DFT results

We ran rSCAN on Cu2InGaS4 (space group I-4) and found that its calculated minimum direct band gap is 0.827 eV. We ran HSEsol on ScGaN2 (space group P3m1, No. 156) (+3% biaxial strain in the (11-20) plane) and found that its calculated minimum direct band gap is 3.086 eV. When Ga3AlP4 (space group Cm) is calculated with HSE06@PBE, the calculated minimum direct band gap is 2.602 eV. We ran DFT-PBE on Cs2FeCdSi6N6 (space group Fm-3m, No. 225) and found that its calculated minimum direct band gap is 1.935 eV. We ran PBE0@PBE on LaYTa2O8 (space group C2, No. 5) and found that its calculated minimum direct band gap is 6.842 eV. We ran r2SCAN+D3(BJ) on GeSiC2 (space group P63mc) and found that its calculated minimum direct band gap is 4.067 eV. We ran DFT-PBE on YGa2AlN4 (space group I-4m2, No. 119) and found that its calculated minimum direct band gap is 0.377 eV. When InGaAl4N6 (space group Cm, No. 8) (-1.5% uniaxial strain along [010]) is calculated with DFT-PBEsol, the calculated minimum direct band gap is 2.298 eV. In the lab, unstrained Cs2O (R-3m) shows a smallest direct gap of 2.2 eV (powder, 4.2 K, optical absorption). When anti-CdCl2-type dicesium oxide (space group R-3m, No. 166) (-2.25% biaxial strain in the (0001) plane, other dimensions held) is calculated with DFT-r2SCAN, the calculated minimum direct band gap is 2.009 eV. When NaMgF3 (space group Pm-3m) is calculated with DFT (LDA), the calculated minimum direct band gap is 6.306 eV. We ran PW91 on lead(II) zirconate (space group Amm2, No. 38) (-1% biaxial strain in the (010) plane) and found that its calculated minimum direct band gap is 2.931 eV. We ran HSE06@PBE on bismuth antimonate (space group P21/c, No. 14) (-4.5% biaxial strain in the (001) plane, other dimensions held) and found that its calculated minimum direct band gap is 2.901 eV. We ran DFT-r2SCAN on NaCuH2O2 (space group C2, No. 5) and found that its calculated minimum direct band gap is 2.718 eV. When a two-dimensional (2D) nanosheet of AlGa5Se6 (+1.5% biaxial strain in its plane) is calculated with DFT-r2SCAN, the calculated minimum direct band gap is 2.148 eV. When CdGa2O4 (Fd-3m) is measured, the band gap is 3.5 eV (powder, diffuse reflectance). When cadmium gallium oxide spinel is calculated with HSE06@PBE, the calculated minimum direct band gap is 3.042 eV. When gamma-Li3AsO4 (space group Pnma) (+1.5% biaxial strain in the (001) plane) is calculated with PBE0@PBE, the calculated minimum direct band gap is 6.745 eV. We ran LDA+SOC on CsKTe (space group F-43m, No. 216) and found that its calculated minimum direct band gap is 1.876 eV. When YScTa2O8 (space group P2, No. 3) is calculated with GLLB-SC, the calculated minimum direct band gap is 6.962 eV. We ran GW (G0W0 from PBE) on RbAu3Se2 (space group P-3m1, No. 164) (+3.6% biaxial strain in the (0001) plane) and found that its calculated minimum direct band gap is 2.521 eV. When Sr2TeSeO6 (space group Pm) is calculated with PBE0@PBE, the calculated minimum direct band gap is 4.715 eV. In experiments on unstrained RbI (rocksalt, Fm-3m), the band gap is 6.1 eV. When rubidium iodide (space group Fm-3m, No. 225) (on the lattice of KI) is calculated with DFT-r2SCAN, the calculated minimum direct band gap is 4.757 eV. In experiments on unstrained HfO2 (monoclinic, P21/c), the smallest direct gap is 5.61 eV (powder, 300 K, diffuse reflectance). When tetragonal hafnium(IV) oxide (-3% biaxial strain in the (001) plane, other dimensions held) is calculated with DFT-PBEsol, the calculated minimum direct band gap is 4.646 eV. We ran DFT-HSE06 on a two-dimensional (2D) nanosheet of SnGeBi4Te8 (-1% uniaxial strain along a shortest lattice vector) and found that its calculated minimum direct band gap is 1.238 eV. We ran TPSS on Rb2LiVS4 (space group Fddd, No. 70) and found that its calculated minimum direct band gap is 1.752 eV.